Simulation summary

LC-ωPBE predicts that discandium trisulfide (Sc2S3) (space group Fddd) (uniaxial strain ∥ [001]: +1.6%) has a calculated minimum direct band gap of 6.751 eV. In the lab, unstrained Sc2S3 (Fddd) shows a band gap of 2.78 eV.
r²SCAN+rVV10 gives PdCo2PtGe2 (space group P3m1) a formation energy from the elements of -0.10 eV atom⁻¹.
DFT (r2SCAN) predicts that RuCu5 (space group P4/mmm) has a calculated band gap of 0.00 eV.
hybrid DFT (HSE06) gives Fe6InSb (space group P4/mmm) ((001) biaxial strain, ε = +3.6%) (remark: doubtful) a volume per atom of 15.0 A^3/atom.
DFT (r2SCAN) predicts that RuB (space group P-6m2) (at 1.5 GPa) has a mean density of states in a window of roughly ±0.2 eV centred on E_F of 0.259 states/eV per atom and an avg. Fermi velocity v_F of 7.044 10⁵ m/s.
PET-OMat-S (machine-learned potential) predicts that ZnPb2SnS4 (space group C2/m) (remark: doubtful: it relaxed to a cell whose proportions differ from the given one's by over 8%) has a formation energy from the elements of -0.48 eV atom⁻¹.
DFT-PBEsol predicts that Ti2MoGe2Si4 (space group C222) ((100) biaxial strain, ε = +1.5%) has a volume per atom of 14.5 A^3/atom.
HSE06+D3 predicts that CH7P7O4 (space group Pc) has a shortest center-to-vertex distance in the P coordination polyhedron of 1.405 Å and a largest P–ligand distance in the first coordination shell of 2.269 Å.
LAK predicts that NaAgCdSeS (space group P3m1) has a calculated band gap of 0.45 eV.
DFT-PBEsol predicts that Fe3MnCo2Ni6 (space group Pm) has a volume per atom of 10.8 A^3/atom.
hybrid DFT (HSE06) predicts that CaPd4O8 (space group R-3m) has a mean density of states in a window of roughly ±0.4 eV centred on E_F of 0.540 states/eV per atom.
TM gives ordered SnS0.2Se0.8 (space group C2/m) (at 3 GPa) a volume per atom of 24.6 A^3/atom.
DFT (r2SCAN) gives TiSb3P (space group Pm) a mean density of states in a window of roughly ±0.2 eV centred on E_F of 0.576 states/eV per atom.
WC predicts that AuCu3-type YPt3 has a mean density of states in a window of roughly ±0.2 eV centred on E_F of 0.745 states/eV per atom and an avg. Fermi velocity v_F of 3.962 10⁵ m/s.
LAK predicts that perovskite yttrium orthoscandate (uniaxial strain ∥ [001]: -3%) has an energy at which optical absorption first reaches 10 per micrometre of 5.635 eV, a reflectance at 589 nm of 12.36 %, an index of refraction n for 589 nm light of 2.084, an extinction coefficient at 589 nm of 0.000, an index of refraction n for 193 nm light of 2.869 and an extinction coefficient at 193 nm of 0.811.
DFT-PBEsol gives BaSbO3 (space group C2/m) a calculated band gap of 0.54 eV. Experiment gives BaSbO3 (breathing-distorted cubic perovskite, Fm-3m) a smallest direct gap of 2.54 eV (powder, 300 K, diffuse reflectance spectroscopy).
PET-MAD-S 1.6 (machine-learned potential) gives NiCo3Ge3Si (space group R3) (-0.8% biaxial strain in the (10-10) plane) an E_strain of 1.231 meV/atom and an average of the two in-plane principal stresses (tension taken as positive) of -2.255 GPa.
DFT (LDA) predicts that L10 NiPt ((100) biaxial strain, ε = +2.4%) has a calculated band gap of 0.00 eV. Experiment gives unstrained Pt0.5Ni0.5 (alloy, disordered fcc, Fm-3m) a band gap of 0 eV (a metal, no gap).
hybrid DFT (HSE06) gives MgAsP (space group C222) (+0.75% [001]/[010] shear strain) an energy at which optical absorption first reaches 10 per micrometre of 2.812 eV, a reflectance at 589 nm of 28.33 %, an index of refraction n for 589 nm light of 3.273, an extinction coefficient at 589 nm of 0.088, an index of refraction n for 193 nm light of 1.948 and an extinction coefficient at 193 nm of 2.338.
r²SCAN+rVV10 gives Y2IrCo3 (space group R-3m) a volume per atom of 16.0 A^3/atom.
DFT (r2SCAN) predicts that Ag2MnSiSSe3 (space group Cm) has a volume per atom of 23.9 A^3/atom.
DFT (r2SCAN) predicts that alpha-TeVO4 ((100) biaxial strain, ε = +1.5%) has a lattice parameter a of 5.049 Å, a lattice parameter b of 5.005 Å, a unit-cell parameter c of 12.85 Å, a density of 5.176 g/cm^3, a mean distance to the closest neighbouring atom of 1.844 Å and a shortest center-to-vertex distance in the V coordination polyhedron of 1.708 Å. Measurements on TeVO4 (monoclinic beta, P21/c) find a = 4.34, b = 13.494, c = 5.445 Å (10 K, synchrotron powder XRD, on the paper's own axes).
r²SCAN+rVV10 gives Sn2SeTe (space group Pmn21) (+0.8% uniaxial strain along [100]) an electron effective mass m* of 0.22 m_0.
MACE-MPA-0 (machine-learned potential) gives Ti4AlN3 (space group P63/mmc) (+1.8% shear strain between [1-100] and [11-20]) an E_strain of 1.583 meV/atom and a shear component of the stress tensor of 2.489 GPa.
DFT-PBEsol predicts that Cd4MgHgSe4Te2 (space group Pmm2) (at 3 GPa) has a volume per atom of 28.3 A^3/atom.
PBEsol+DMFT predicts that RhPS (space group Pmn21) has a largest long-lived d-shell local moment in the paramagnetic state of 0.000 Bohr magnetons and a maximum instantaneous local moment of a d shell of 1.175 Bohr magnetons.
DFT-PBEsol gives ZnNi5 (space group Cmmm) (uniaxial strain ∥ [100]: +3%) a calculated band gap of 0.00 eV.
SCAN gives HfNbV2N4 (space group P4/mmm) a mean density of states in a window of roughly ±0.2 eV centred on E_F of 0.456 states/eV per atom, an electron spin polarization in an energy window around E_F of 39.61 % and a maximum site-projected spin moment of 1.906 Bohr magnetons.
rSCAN predicts that Li2MgC2O6 (space group R-3) has a harmonic mean of the directional hole effective masses of 3.991 m_0.
rev-vdW-DF2 predicts that Bi2OS2 (space group P4/nmm) (-2.25% biaxial strain in the (001) plane, other dimensions held) has a harmonic mean of the directional hole effective masses of 0.176 m_0, an E_strain of 16.17 meV/atom and an average of the two in-plane principal stresses (tension taken as positive) of -5.293 GPa.
DFT-PBEsol gives Nb8Cu (space group I4/mmm) a mean density of states in a window of roughly ±0.2 eV centred on E_F of 1.008 states/eV per atom, a VRH shear modulus G of 36.45 GPa, an isotropic Young's modulus in the Voigt–Reuss–Hill (VRH) scheme of 102.5 GPa, an elastic stiffness constant C11 of 221.7 GPa, an elastic stiffness constant C12 of 187.8 GPa and an elastic stiffness constant C13 of 141.8 GPa.
DFT-PBEsol gives RbAlAsH (space group P63mc) a volume per atom of 22.9 A^3/atom.